Simulation summary

Within r2SCAN+rVV10, In₄Bi₃Sb [P-43m, No. 215] is found to have a mean atomic volume of 37.0 Å^3/atom.
MoNiP [P-62m, No. 189] was studied in r2SCAN meta-GGA, where its mean atomic volume equals 12.1 Å^3/atom. Experimentally, it has a volume of 12.24 Å³/atom (diffraction).
Within r2SCAN meta-GGA, NaNiSbO₄ [P2/c, No. 13] is found to have a mean atomic volume of 12.5 Å^3/atom.
Within r2SCAN meta-GGA, ZrSi2-type HfGe₂ is found to have a mean atomic volume of 17.8 Å^3/atom. Measurements on it find a volume of 18.03 Å³/atom (diffraction).